According to HSE06, Al₂In₂NSb₃ (R3m) has a cell volume per atom of 26.9 Å³ per atom.

According to MACE-MPA-0 (machine-learned potential), La2MnO4 (I4/mmm) (remark: doubtful: it relaxed to a cell whose proportions differ from the given one's by over 8%) has a cell volume per atom of 15.3 Å³ per atom.

At the PET-MAD-S 1.6 (machine-learned potential) level, InP (+1.6% uniaxial strain along [110]) shows a cell volume per atom of 25.9 Å³ per atom. In experiments on unstrained InP (F-43m), the volume is 25.03 Å³/atom (diffraction).

According to PBEsol, CuNb (P4/mmm) has a cell volume per atom of 14.5 Å³ per atom.

According to SOGGA11, RhAg₂O₂F (P3̄m1) has a cell volume per atom of 13.5 Å³ per atom.

According to SevenNet-l3i5 (machine-learned potential), CdPb₄S₄Se (R3m) has a cell volume per atom of 26.4 Å³ per atom.

At the PET-OMat-S (machine-learned potential) level, Al₃InZn₂O₈ (R3̄m) shows a cell volume per atom of 10.6 Å³ per atom.

According to PBEsol+SOC, InAl3Sb4 (P3m1) has a cell volume per atom of 30.4 Å³ per atom.

According to MACE-MPA-0 (machine-learned potential), AlTa (P6₃/mmc) has a cell volume per atom of 17.0 Å³ per atom.

According to SCAN+rVV10, SiBiTe₃ (R3̄) has a cell volume per atom of 33.4 Å³ per atom.

At the PBEsol level, Ca₂SrAs₂ (P3̄m1) (-2.4% biaxial strain in the (0001) plane) shows a cell volume per atom of 29.1 Å³ per atom.

At the MS0 level, Ru₃NbSi₂ (P4/mmm) shows a cell volume per atom of 13.4 Å³ per atom.

According to r²SCAN+D3(BJ), H4NI (P4/nmm) has a cell volume per atom of 13.4 Å³ per atom.

At the Stillinger-Weber (force field) level, Cd2Zn3S2Te3 (R3m) (+1.6% biaxial strain in the (0001) plane) shows a cell volume per atom of 27.3 Å³ per atom.

At the PBEsol level, CrV₃ (P4/mmm) shows a cell volume per atom of 12.4 Å³ per atom.

At the PET-OMAD-S+D3(BJ) (machine-learned potential) level, Ag2Te (P212121) shows a cell volume per atom of 21.0 Å³ per atom. Experiment gives Ag2Te (P21/c) a volume of 22.56 Å³/atom (297 K, diffraction).